Simulation summary

compound, space group, case, method, theoretical energy band gap [eV], measured
WTe2, -, "sheet, -1% biaxial strain in its plane", GGA-PBEsol, 0.00, -
zinc-blende GaP, F-43m, -, HSE, 2.26, "band gap 2.25 eV (zincblende, 300 K)"
C3Si3N8, Pm, -, PW91, 2.10, -
Cd₄SSe₂Te, "P3m1, No. 156", +1% (0001) biaxial strain, r²SCAN, 0.55, -
wurtzite indium(III) nitride, "P6₃mc, No. 186", -, PBE0, 1.12, band gap 0.7 eV (approximate)
zinc blende SiGe, -, +2.25% shear deformation between [110] and [001], HSE06@PBE, 0.96, "Si0.5Ge0.5 (alloy, amorphous): optical gap 1.45 eV (film, hydrogenated a-Si,Ge:H, about 50 at.% Ge, glow discharge, Tauc plot)"
Mg₃Zn₂S₅, "Immm, No. 71", uniaxial [010] strain of -1%, HSE06@PBE, 2.30, -
trigonal LN, -, input structure in space group R3c, GGA-PBE, 3.48, band gap 4.0 eV (trigonal)
yttrium(III) oxide, "P2₁/m, No. 11", -, GGA-PBEsol, 2.73, "Y2O3 (cubic, Ia-3): band gap 5.6 eV"
TaVSe₅, "Pm, No. 6", -, HSE, 0.72, -
ZnTe, F-43m, -3% biaxial strain in the (110) plane, GGA-PBE, 1.08, unstrained ZnTe (F-43m): band gap 2.3 eV (bulk)
In₃AlAs₄, "Cm, No. 8", uniaxial [100] strain of +1%, GGA-PBE, 0.00, -
manganese dichloride, "C2/m, No. 12", -, HSE, 4.90, -
Lu₂Si₃N₄O₃, "P4̄2₁m, No. 113", with the lattice vectors of La₂Si₃N₄O₃, AM05, 2.55, -
W₂SeTe₃, "P3m1, No. 156", P = 4 GPa, PBE+D3(BJ)-ATM, 0.45, -
ZnGePAs, "I2₁2₁2₁, No. 24", -, HSE06@PBE, 1.30, -
MgZnO2, P3m1, -1.5% biaxial strain in the (0001) plane, HSE, 3.42, "MgZnO2 (alloy, P63mc): band gap 4.5 eV (film)"
Ru₂Nb₃C₂N₃, "Amm2, No. 38", -, WC, 0.00, -
PbSrHf2O6, Pmm2, -, HSE06@PBE, 4.72, -
lanthanum lutetium oxide, "P3m1, No. 156", with the lattice vectors of LaGdO₃, GGA-PBEsol, 4.04, "LaLuO3 (Pnma): optical gap 5.6 eV (at an unstated temperature, on a single crystal)"
SeBr, Aea2, -, rSCAN, 0.97, -
α-Ga4GeO8, C2/m, +2% biaxial strain in the (010) plane, PBE+D3, 1.99, -
Ba₂SnTiO₆, "Amm2, No. 38", -, GGA-PBE, 2.14, -
zinc blende ZnS, "F4̄3m, No. 216", "under uniaxial strain of +2.4% in the [111] direction, other dimensions fixed", GW (G0W0 from PBE), 3.16, "unstrained ZnS (zincblende, F-43m): band gap 3.54 eV (300 K, direct)"
In₆PtGe₂O₉, "Fm3̄m, No. 225", -, GGA-PBEsol, 1.32, -
GeBi₄Te₇, "P3̄m1, No. 164", -, LDA (VWN), 0.36, "band gap 0.17 eV (layered, alternating Bi2Te3 quintuple and GeBi2Te4 septuple layers, PbBi4Te7 type, single crystal, 23 K, ARPES)"
niobium monophosphide, "P6̄m2, No. 187", -0.75% (101̄0) biaxial strain, optB88-vdW, 0.00, "unstrained NbP (I41md): band gap 0 eV (a metal, no gap)"
Na5Cl4Br, R-3m, -2.25% biaxial strain in the (0001) plane, LDA (VWN), 3.87, -
yttrium orthoniobate, "P4̄m2, No. 115", P = 2 GPa, GW (G0W0 from PBE), 2.76, YNbO4 (C2/c) at ambient pressure: band gap 4.1 eV
SrCaF₄, "R3̄m, No. 166", "(0001)-plane biaxial strain: +3%, cell clamped out of plane", GW (G0W0 from PBE), 9.93, -
MgZnSSe, R3m, on the lattice of MgCdSSe, GGA-PBE, 0.56, -
Sr₂TiIrS₆, "I4/m, No. 87", P = 6 GPa, GGA-PBE, 0.00, -